Calculated properties

Experimentally, unstrained SiO2 (P6222) has a volume of 13.23 Å³/atom (diffraction). When β-quartz silica (uniaxially strained by +0.8% along [0001]) is calculated with PET-OMat-S+D3(BJ) (machine-learned potential), the atomic volume is 13.9 A^3/atom.
When PtNiNb6 (space group Pm-3, no. 200) is calculated with PBEsol, the atomic volume is 16.4 A^3/atom.
When Nb2O5 (C2/c) is measured, the volume is 11.91 Å³/atom (diffraction). We ran HSE06 on niobium pentoxide (space group C2/m, no. 12) (remark: doubtful: a label or description may not fit the structure that was computed) and found that its atomic volume is 17.6 A^3/atom.
When Pt4Ir (space group Immm, no. 71) is calculated with PBEsol, the atomic volume is 14.8 A^3/atom.
We ran r²SCAN+D3(BJ) on carbonyl sulfide (space group R3m, no. 160) ((10-10) biaxial strain, ε = -1%) and found that its atomic volume is 20.5 A^3/atom.
When La6HfSc2 (space group C2/m) (C2/m order with 67% unlike pairs) is calculated with PBEsol, the atomic volume is 29.6 A^3/atom.
We ran SevenNet-0 (machine-learned potential) on Fe3VTa2 (space group R-3m, no. 166) and found that its atomic volume is 13.4 A^3/atom.
We ran SOGGA on AlRu7 (space group Fm-3m) and found that its atomic volume is 13.3 A^3/atom.
When Au8Pt (space group I4/mmm, no. 139) is calculated with LDA, the atomic volume is 16.6 A^3/atom.
Experimentally, unstrained C12H12N2Te2 (P-1) has a volume of 11.63 Å³/atom (93 K, diffraction). We ran PET-OMAD-S+D3(BJ) (machine-learned potential) on C12H12N2Te2 (space group P-1) (-1.5% uniaxial strain along [001]) and found that its atomic volume is 10.5 A^3/atom.
We ran r²SCAN+rVV10 on W2MoSe3Te3 (space group P3m1, no. 156) and found that its atomic volume is 23.3 A^3/atom.
When LiO2Br (space group P4_2/ncm, no. 138) is calculated with r²SCAN+D3(BJ), the atomic volume is 13.8 A^3/atom.
In experiments on CdS (F-43m), the volume is 24.81 Å³/atom (diffraction). When rock-salt cadmium sulfide is calculated with PBEsol, the atomic volume is 19.7 A^3/atom.
We ran SevenNet-l3i5+D3(BJ) (machine-learned potential) on Al2YScO6 (space group P-3m1, no. 164) and found that its atomic volume is 11.1 A^3/atom.
We ran N12 on Hf2CN (space group C2/m, no. 12) and found that its atomic volume is 11.6 A^3/atom.
We ran PBEsol on Ti3HfSi4 (space group Pmmm, no. 47) and found that its atomic volume is 14.9 A^3/atom.